rev-vdW-DF2 predicts that PtNbHfS6 (No. 156) has a V/N of 20.0 Å^3/atom. DFT-PBEsol gives Sn2Au2CuAg (No. 71) (-2% [100] uniaxial strain) a V/N of 18.7 Å^3/atom. rVV10 predicts that TiCu2Te3 (No. 11) has a V/N of 24.9 Å^3/atom. When TiCu2Te3 (C2/m) is measured, the volume is 22.98 Å³/atom (diffraction). PET-OMat-S (machine-learned potential) gives Al6Ag5 (No. 71) (external pressure of 4.5 GPa) (remark: doubtful: it relaxed to a cell whose proportions differ from the given one's by over 8%) a V/N of 16.8 Å^3/atom. DFT-PBEsol predicts that Nb5Si3 (I4/mcm) (-1.2% biaxial strain in the (110) plane) has a V/N of 15.6 Å^3/atom. Experiment gives unstrained Nb5Si3 (I4/mcm) a volume of 15.91 Å³/atom (diffraction). TM gives Pt3SrB (No. 99) a V/N of 16.2 Å^3/atom. DFT-PBEsol predicts that Fe5PtCo (No. 160) has a V/N of 12.0 Å^3/atom. DFT-PBEsol gives AuSr8N4 (No. 166) a V/N of 27.7 Å^3/atom.